As measured, ZrO2 (P21/c) has a band gap of 5.5 eV. TASK gives ZrO2 (Pca21) a calculated widest DOS gap near the Fermi level EF of 5.043 eV and a calculated gap between the highest occupied and lowest unoccupied levels of 5.043 eV.
LDA predicts that cubic KLaTa₂O₆ (Fm3̄m, #225) (remark: doubtful: it includes the strain energy of another functional's geometry) has an E_form of -3.15 eV per atom.
r2SCAN gives Ir a mean density of states in a window of roughly ±0.4 eV centred on EF of 0.901 states/eV per atom.
HSE06 gives the orthorhombic MnSnSb₂O₈ (010) surface (Cmmm, #65) (slab thickness = 3.4 Å) (remark: not the ground state; doubtful) a calculated E_gap of 0.69 eV.
PBEsol gives hexagonal ZrNi₃Si₂ (P6/mmm, #191) a mean density of states in a window of roughly ±0.4 eV centred on EF of 0.829 states/eV per atom, a spin polarization around the Fermi energy of -2.41 % and a largest local spin magnetic moment μ_spin of 0.153 μB.
PET-MAD-S 1.6 (machine-learned potential) gives the trigonal LiBaAlF₆ (112̄0) surface (P312, #149) (slab thickness = 7.7 Å) a surface formation energy of 0.66 J m⁻².
HSE06 gives the point defect Zn_Na in rhombohedral NaLaTl₂I₆ (R3, #146) (1 out of 4) a substitution energy of 2.89 eV.
optPBE-vdW gives triclinic MgZn₇S₄Se₄ (P1, #1) a calculated widest DOS gap near the Fermi level EF of 1.689 eV and a calculated gap between the highest occupied and lowest unoccupied levels of 1.689 eV.
WC predicts that O substituting for N (next to 1 Zr) in Ba2ZrTiN4 (P4mm) (1 in 16) (remark: doubtful) has a total spin magnetic moment of the cell of 0.352 μB and a largest local spin magnetic moment μ_spin of 0.054 μB.
r2SCAN predicts that the rhombohedral Ag₂Cu₂In (101̄1) surface (R3̄m, #166) (slab thickness = 10.0 Å) has an average nearest-neighbor distance of 2.599 Å, a height difference between the highest and lowest nuclei in the film of 9.061 Å and a minimum interatomic distance of 2.387 Å.
r2SCAN predicts that Sr2ScAgTe4 (P2/m) has an E_form of -1.39 eV per atom.
GAM gives hexagonal LaRh₆Ge₄ (P6̄m2, #187) a mean density of states in a window of roughly ±0.4 eV centred on EF of 0.425 states/eV per atom.